Cu3Nb2O8 (P-1): theory against experiment

Highest zone-center phonon (calculated without LO-TO splitting)
- calculated, r2SCAN+U: 808 cm⁻¹
- calculated, r²SCAN: 796 cm⁻¹
- expt.: 886 cm⁻¹ (powder, 295 K, Raman)

Lattice thermal conductivity at 300 K
- calculated, r²SCAN: 3.6 W/(m K)
- expt.: 6.1 W/(m K) (thermal conductivity, polycrystal, 95% dense, 295 K, xenon flash)

Static dielectric constant
- calculated, r2SCAN and HSE06: 10.9
- calculated, r2SCAN+U, with HSE06's ε∞: 15.1
- expt.: 15.1 (polycrystal, 95% dense, Hakki-Coleman microwave resonator)

Néel temperature
- calculated, r2SCAN+U: 9.1 K
- expt.: 26 K